Computed values

1. NaBeP (P6_3/mmc), neutral sodium antisite on the beryllium site, 54-atom cell: DFT-LDA (remark: doubtful) net spin moment of the cell 0.004 μB, largest spin moment on one atom 0.000 μB
2. TaWAu (P4/nmm): DFT-LDA density of states within about 0.2 eV of the Fermi level 0.733 states/eV per atom
3. Ba3Ag8 (Immm), palladium replacing silver (site 3 of 4), 12.5% Pd: AM05 density of states within about 0.4 eV of the Fermi level 0.379 states/eV per atom
4. LaIrSbO (P4/nmm), (100) surface, 8.4 Å film: GGA-PBEsol work function 3.59 eV
5. RuCo2Ag (P3m1), (11-20) surface plane, 3.9 Å film: HSE06 hybrid DFT (remark: doubtful) work function 4.06 eV
6. SrInBi2 (P4/mmm): WC density of states within about 0.4 eV of the Fermi level 0.476 states/eV per atom
7. YAgSe2 (P2_12_12_1), hafnium replacing yttrium, 1 in 8: r2SCAN meta-GGA lattice constant a 4.181 Å, lattice constant b 6.836 Å, lattice constant c 13.70 Å, mean distance from the doped site to its 6 nearest neighbours 2.731 Å, change in volume per atom -1.881 %
8. Sn2BiTaO6 (R3), Sb substituting for Sn (site 2 of 2), 1 in 8: r2SCAN meta-GGA (remark: doubtful: it includes the strain energy of another functional's geometry) substitution energy 1.99 eV
9. MgNiO3 (R-3), (0001) surface, 9.0 Å film: r2SCAN meta-GGA ionization potential 8.06 eV
10. ZrSe2 (R-3m), free-standing 2D crystal, 2 layers: HSE06+D3 calculated band gap 1.07 eV [observed: ZrSe2 (P-3m1): band gap = 1.1 eV (film, doped, 1 layer, 300 K, ARPES)]
11. MgCd5Te6 (Cm): HSE06 hybrid DFT shortest distance between two atoms 2.801 Å
12. FePt2Ni (I-4m2), (100) surface plane, 5.6 Å film: r2SCAN meta-GGA work function 4.92 eV
13. GeSb4Se7 (P-3m1), phosphorus replacing selenium (site 1 of 4), 1 in 21: HSE06 hybrid DFT calculated gap between filled and empty levels 0.000 eV
14. A15 Mo3Sn, hafnium replacing molybdenum, 1 in 24: GGA-PBEsol substitution energy -0.69 eV
15. TiVMoCo (P4mm), (110) surface, 6.4 Å film: r2SCAN meta-GGA density of states within about 0.2 eV of the Fermi level 1.176 states/eV per atom
16. K8BC7 (P2), far pair: WC (remark: doubtful: it includes the strain energy of another functional's geometry) interaction energy of the pair (negative for attraction) 0.000 eV
17. Zr3TaSi2 (Fmm2): r2SCAN meta-GGA volume 18.4 Å³ per atom
18. Mg4As3 (I-43d), lead replacing magnesium, 1 in 16: vdW-DF3-opt2 density of states within about 0.4 eV of the Fermi level 0.497 states/eV per atom
19. Ga2Al2B2AsP5 (C2): GGA-PBEsol (remark: doubtful: it relaxed to a cell whose proportions differ from the given one's by over 8%) mean electron mass 0.32 electron masses
20. Ti5Si (Cmmm), manganese replacing titanium (site 1 of 3), 1 in 30: r2SCAN meta-GGA lattice constant a 4.020 Å, lattice constant b 11.86 Å, lattice constant c 3.993 Å, mean distance from the doped site to its 12 nearest neighbours 2.740 Å, change in volume per atom -1.549 %
21. ZrCrGe (P-62m), (10-10) surface, 5.8 Å film: PET-OMat-S (machine-learned potential) surface energy 2.03 J/m²
22. BaCaZn (I4mm): HSE06 hybrid DFT (remark: doubtful: it includes the strain energy of another functional's geometry) energy of formation -0.10 eV per atom
23. Gd6AsO8 (Cm), far pair: HSE06 hybrid DFT calculated widest gap near the Fermi level 2.654 eV, calculated gap between filled and empty levels 2.654 eV, net spin moment of the cell 84 μB, largest spin moment on one atom 6.930 μB
24. BaPb4Te4S (Immm): HSE06 hybrid DFT calculated band gap 1.41 eV